Task: estimate the DFT-r2SCAN result for UBaNa2OS4 in #44.
Answer: magnetic moment 0.00 μB/atom

Task: estimate the r2SCAN+rVV10 result for NaKSb2S4 in #4.
Answer: mean atomic volume 25.9 Å³ per atom

Q: What does r2SCAN+rVV10 give for SrKAs in #129?
A: The mean atomic volume is 31.4 Å³ per atom.

Q: What does DFT-r2SCAN give for CuPdLiSi in #216?
A: The r2SCAN logarithmically averaged phonon energy ħω_log is 14.9 meV, the λL (clean limit, r2SCAN) is 29 nm, the intrinsic coherence length ξ0 from r²SCAN is 1406 nm and the electron–phonon coupling constant times mean square phonon energy in r2SCAN is 211 meV².

Task: estimate the r2SCAN+rVV10 with independent particles and HSE06's gap, where absorption reaches 1 per μm result for Sn2BO3Br in #150 (gap: HSE06, wavelength: 589, thickness: 500) (remark: by direct transitions alone, 0.23 eV above the indirect gap).
Answer: E(α = 1 μm⁻¹) 3.50 eV

Task: estimate the r2SCAN+rVV10, from the Fermi surface result for Hf2BaS4 in #10.
Answer: direction-averaged plasma frequency 3.68 eV

Task: estimate the DFT-r2SCAN result for O3-FeLiO2.
Answer: magnetic moment 0.00 μB/atom

Task: estimate the r2SCAN+rVV10 result for Hg3O2(NO3)2 in R-3m.
Answer: mean refractive index change per unit pressure 14.96 10⁻³ per GPa, stress-optical constant C_max 23.3 per TPa, maximum acousto-optic figure of merit M2 for longitudinal waves 21.62 10⁻¹⁵ s³/kg and highest value of the Brillouin figure n⁷p²/(ρv) 433.4 10⁻⁹ m² s/kg

Q: What does DFT-r2SCAN give for SnZrF6 in #13?
A: The high-frequency dielectric constant is 3.09.

Q: What does r2SCAN+rVV10 give for Ge3(PO4)Cl3 in R3?
A: The magnetic moment is 0.00 μB/atom.

Task: estimate the DFT-r2SCAN result for TiLi2O3 in #44.
Answer: mean atomic volume 8.6 Å³ per atom
In experiments on TiLi2O3 (C2/c), the volume is 8.86 Å³/atom (diffraction).

Task: estimate the DFT-r2SCAN result for GaIn4Pd5 in #123.
Answer: flat-surface solar absorptance 30 %, −ε1/ε2 at 633 nm 0.63, R at 633 nm 53 %, luminous transmittance in daylight (10 nm film) 44 %, reflectance difference between polarizations at 633 nm 1 points and plasma frequency anisotropy ωp,mid/ωp,max along the principal axes 1

Q: What does DFT-r2SCAN give for BeCuLi4Ge2 in #187?
A: The mean atomic volume is 14.8 Å³ per atom.

Task: estimate the DFT-HSE06 result for PbTeO3 in #14.
Answer: theoretical band gap 3.32 eV

Q: What does r2SCAN+D4, averaged at 300 K give for AuLiC2 in #187?
A: The ⟨mh*⟩ is 1.07 m_e.

Task: estimate the G0W0 from r2SCAN (with r2SCAN's spin-orbit coupling added) result for SnKAs3O6 in #146.
Answer: theoretical spin-orbit-corrected G0W0 minimum direct gap 6.02 eV and theoretical difference between the direct and fundamental band gaps (G0W0+SOC) 0.13 eV

Task: estimate the PBEsol with the coupling to phonons result for Ac2PdPt in Amm2.
Answer: Sommerfeld coefficient 7.50 mJ/(mol K²)

Q: What does linear response in PBEsol give for Rh4YCa in #216?
A: The EPC constant λ is 0.42.

Q: What does DFT-r2SCAN give for L21 InHfAu2?
A: The electrical resistivity at 300 K is 19.2 μΩ·cm.

Task: estimate the r2SCAN, of the electrons alone, at long wavelengths result for KGe5As5P2 in #14.
Answer: optical birefringence 0.904 and refractive index n 3.016

Task: estimate the at 1064 nm, r2SCAN carried to HSE06's gap by Miller's rule result for LiAlS2 in Pna21 (wavelength: 1064).
Answer: effective nonlinear coefficient d_eff at 1064 nm in the optimum phase-matching direction 0.00 pm/V, squared phase-matched non-linear coefficient over refractive index cubed at 1064 nm 0.00 pm²/V², powder d_eff (λ = 1064 nm) 1.56 pm/V and maximum SHG coefficient d for parallel pump and harmonic polarizations at 1064 nm 1.95 pm/V

Q: What does DFT-r2SCAN give for Co2LiP2 in #139?
A: The theoretical band gap is 0.00 eV.

Task: estimate the r2SCAN+rVV10 result for ZnPtSr2Ge2 in #187.
Answer: E_form -0.75 eV/atom

Task: estimate the r2SCAN+rVV10 result for RuTcY2I in #186.
Answer: E_form -0.60 eV/atom

Task: estimate the DFT-HSE06 result for ZrCs2H4F2 in #139.
Answer: theoretical band gap 3.08 eV

Task: estimate the a calculation of effective masses (r2SCAN on HSE06's structure, without spin-orbit coupling) result for thortveitite-type In2Ge2O7 in C2/m.
Answer: ⟨mh*⟩ 3.30 m_e, conduction-band density of states effective mass 0.27 m_e, electron effective mass in the lightest direction 0.26 m_e, effective electron mass mn* in the direction of largest mass 0.29 m_e, vertical energy gap from the conduction band edge to the next band up 4.61 eV and DOS effective mass md* for holes 5.38 m_e

Task: estimate the DFT-HSE06 result for BiTlF4 in #11.
Answer: theoretical band gap 4.64 eV

Task: estimate the r2SCAN+rVV10 result for AgK2AsCl6 in #87.
Answer: effective hole mass mh* along the direction of largest mass 0.80 m_e, splitting between the top two valence bands at the VBM 0.94 eV, minimum energy separation to the next conduction band for states near the CBM 1.46 eV, minimum VB1–VB2 splitting over states near the VBM 0.83 eV, heaviest directional mass among electrons and holes 0.80 m_e and maximum DOS mass md* of the two carrier types 1.35 m_e

Task: estimate the DFT-r2SCAN result for In8RhLa2 in #123.
Answer: mean atomic volume 25.2 Å³ per atom
Measurements on it find a volume of 24.77 Å³/atom (293 K, diffraction).

Q: What does DFT-r2SCAN give for ZrYS2 in #194?
A: The magnetic moment is 0.00 μB/atom.

Task: estimate the r2SCAN with independent particles and HSE06's gap result for Ba3Ti3O12B2 in #157.
Answer: electronic contribution to the relative permittivity at the independent-particle level 4.05, Abbe number 27.7, polarization-dependent absorption edge shift 0.19 eV and absorption coefficient at 589 nm 0.00 per μm

Q: What does r2SCAN, of the electrons alone, at long wavelengths give for TlKRb2F6 in #225?
A: The refractive index n is 1.450 and the optical birefringence is 0.000.